| Formula | Symmetry | observed | Method | Result |
|---|---|---|---|---|
| ordered Mg0.5Zn0.5O | Pmn2_1 | - | PBEsol+U | volume 11.5 Å³/atom |
| TiSiC2 | P6_3mc | - | GGA-PBEsol | computed lowest direct band-gap energy E_dir 1.171 eV |
| wurtzite InAs | - | InAs (F-43m): Poisson's ratio 0.282 (isotropic average of measured elastic constants), Knoop hardness 4.22 GPa, longitudinal speed of sound 4.2 km/s, transverse speed of sound 2.35 km/s; InAs (sphalerite, F-43m): Debye temperature 249 K (0 K) | GGA-PBEsol | elastic stiffness coefficient c44 21.43 GPa; νH 0.302; calculated Vickers hardness (empirical relation) 3.919 GPa; longitudinal acoustic velocity (polycrystalline average) 4.034 km/s; transverse sound velocity vt of the polycrystalline aggregate 2.150 km/s; ΘD (elastic) 235.3 K |
| Mo3WTa3 | R3m | - | GGA-PBEsol | lattice constant a 4.501 Å; c-axis length 19.45 Å; calculated density 14.81 g cm⁻³; mean NN distance 2.725 Å; min. Mo–1NN distance 2.683 Å; distance from molybdenum to the furthest atom in its first coordination sphere 2.771 Å |